Calculated properties

DFT-PBEsol gives rhombohedral bismuth (R-3m, No. 166) a maximum zone-centre vibrational frequency of the computational cell of 96.66 1/cm. DFT-PBE predicts that the titanium platinum nickel silicide Ti4Pt3NiSi8 (Pm, No. 6) (+2% axial strain in the [001] direction) has a longest Pt–X distance (X = first-shell neighbor) of 2.938 Å and a mean transverse normal strain of -0.703 %. PBE+U gives MgPbTi2O6 (I4mm) (remark: doubtful) an electron band mass of 1.21 m₀. PET-OMat-S+D3(BJ) (machine-learned potential) predicts that PbBiO2Cl (Cmcm) (-2% biaxial strain in the (100) plane) has an atomic volume of 19.0 Å^3/atom. As measured, unstrained PbBiO2Cl (Cmcm) has a volume of 19.49 Å³/atom (diffraction). DFT-PBE predicts that tantalum(V) nitride (Cmcm, No. 63) ((001) biaxial strain, ε = -2.4%) has a theoretical min. direct gap of 1.499 eV. DFT-PBEsol gives LaAu (Cmcm) (+1% biaxial strain in the (001) plane, other dimensions held) a lowest Γ-point phonon frequency excluding acoustic modes (imaginary reported as negative) of 58.62 1/cm. LDA (VWN) gives Pt3S2Se4 (P-3m1, No. 164) (remark: doubtful) an average DOS within approximately ±0.2 eV of the Fermi level of 0.208 states/eV per atom. DFT-PBE gives Fe2PtBC (Cmcm) a formation energy per atom of 0.17 eV/atom.